First-principles data

crystal; symmetry; case; experiment; functional; remark; result
GeSSe; I2₁2₁2₁; -; -; HSE06; -; mean electron effective mass 0.78 electron masses
TiGeSi₂O₈; Immm; -; -; rigid-ion Morse (force field); -; volume 9 Å³ per atom
AgZnCsSe₂; Cmme; -; -; LDA; -; "transverse speed of sound in a polycrystal 1.369 km/s; elastic Debye temperature 152.2 K"
HfN; P6₃/mmc; -; HfN (Fm-3m): volume = 11.53 Å³/atom (diffraction); LDA; -; volume 11 Å³ per atom
PbSn₃Ba₂O₆; P1; -; -; r2SCAN; -; mean distance from Pb to its 3 nearest neighbours 2.237 Å
CdSbBr; P21/m; -; -; PET-OMAD-S+D3(BJ) (machine-learned potential); "doubtful: this method may have relaxed the cell to another structure than the given one; without LO-TO splitting"; highest zone-center phonon frequency 199 cm⁻¹
BaSrZn₂SiGa; P3m1; -; -; r2SCAN; doubtful: the average over energy may be far from the value at the Fermi level itself, and can even change the other way; density of states within about 0.2 eV of the Fermi level 0.529 states/eV per atom
PbGe₅; P4̄m2; -; -; PET-OMAD-S (machine-learned potential); -; "elastic constant C44 31.22 GPa; Poisson's ratio (Hill average) 0.291; longitudinal speed of sound in a polycrystal 3.771 km/s; transverse speed of sound in a polycrystal 2.049 km/s; elastic Debye temperature 231.0 K"
RbAgCdTe2; I-4m2; -; -; WC; -; volume 31 Å³ per atom
TlK₂Cl₃; Immm; +1% biaxial strain in the (100) plane; -; PBEsol; -; "energy relative to the unstrained cell 0.638 meV/atom; mean in-plane stress, positive in tension 0.326 GPa"
AgScSe2; I-42d; -; -; HSE06; -; formation energy -1.2 eV per atom
cubic HgF₂; -; -; volume = 14.17 Å³/atom (diffraction); SOGGA; -; volume 14 Å³ per atom
Bi₃SbSe₃Te₃; R3m; -; -; r2SCAN+rVV10; -; volume 31 Å³ per atom
AuAs; I4/mmm; on the lattice of AuSb; -; HSEsol; -; calculated band gap 0.0 eV
FrLuSe2; R-3m; -0.8% biaxial strain in the (10-10) plane; -; r2SCAN+SOC; -; "energy relative to the unstrained cell 1.104 meV/atom; mean in-plane stress, positive in tension -0.699 GPa"
InAsO₄; Cmcm; -; -; PBEsol; -; "hole mass (harmonic mean over directions) 1.664 m_e; shear modulus (Hill average) 40.88 GPa; Young's modulus (Hill average) 104.2 GPa; Poisson's ratio (Hill average) 0.275; longitudinal speed of sound in a polycrystal 4.965 km/s"